First-principles data

Formula, Space group, System, Theory, Remark, Result, experiment
InAlB2P4, P3m1, -, r2SCAN, doubtful: the gap is so narrow that the bands may be crossed or inverted, theoretical VBM–CBM gap 0.08 eV, -
CaB₂F₈, P3̄m1, "(0001) biaxial strain, ε = +1.6%", rev-vdW-DF2, doubtful, volume per atom 12.5 Å³/atom, unstrained CaB2F8 (Pbca): volume = 12.56 Å³/atom (diffraction)
A15 Nb₃Si, Pm3̄n, +2.4% axial strain along [001] at fixed cross-section, PBEsol, -, density of electronic states g(E) within roughly 0.2 eV on either side of the Fermi level 1.292 states/eV per atom; stress along the uniaxial loading direction (positive for tension) 6.748 GPa, -
SbNiH₆, R3̄, 3 GPa, PBEsol+DMFT, -, largest screened d-shell local moment in the paramagnetic phase 0.038 Bohr magnetons; maximum short-time (τ = 0) d-shell moment 0.867 Bohr magnetons; mass enhancement factor 1.056, -
SnCl₃Br, Pmn2₁, -, r²SCAN+D3(BJ), -, theoretical Eg (direct) 3.471 eV, -
CoCu₆Al₇, P2/m, -, r2SCAN, doubtful, Voigt–Reuss–Hill shear modulus 56.12 GPa; modulus of elasticity (Hill average) 149.0 GPa; Poisson's ratio (Hill) 0.327; longitudinal wave speed cL in a polycrystal 6.085 km/s; polycrystalline transverse sound velocity 3.082 km/s; θD from elastic constants 441.7 K, -
EuTaS4, C2/c, -, PBEsol, -, mean first-shell distance at the S site 2.396 angstrom, -
In₃Al₂BP₆, P3m1, 3 GPa, HSE06, -, theoretical Eg (direct) 0.620 eV, -
Si-V, -, starting from the P6/mmm structure, PBEsol+D3, -, theoretical VBM–CBM gap 0.00 eV, "Si (crystalline, Fd-3m): band gap = 1.1 eV"
Fe₅Hg, Cmmm, -, HSE06, -, heat of formation 0.13 eV atom⁻¹, -
Ni₃Pd₂Al, C2/m, -, PBEsol, -, lowest zone-center optical phonon frequency (negative if imaginary) 110.6 1/cm, -
Mg2CdZnTe4, Cm, -1% uniaxial strain along [001], GW (G0W0 from PBEsol), -, theoretical Eg (direct) 2.289 eV, -
RuCuO₃, R3̄, lattice fixed to that of FeCuO₃, HISS, "doubtful: a missing or small moment may come from starting with too little spin, or none", theoretical VBM–CBM gap 0.00 eV, -
PdS₂O₅, C2/c, "(010) biaxial strain, ε = +2.4%", HSE06, -, theoretical Eg (direct) 2.512 eV, -
C6H6N2O4Se, Cc, -, HSE06+D3, -, mean bond length between the Se site and its 4 nearest neighbours 1.729 angstrom, -
CaCoNiSi₂, Imma, -, LDA, -, density of electronic states g(E) within roughly 0.4 eV on either side of the Fermi level 0.623 states/eV per atom, -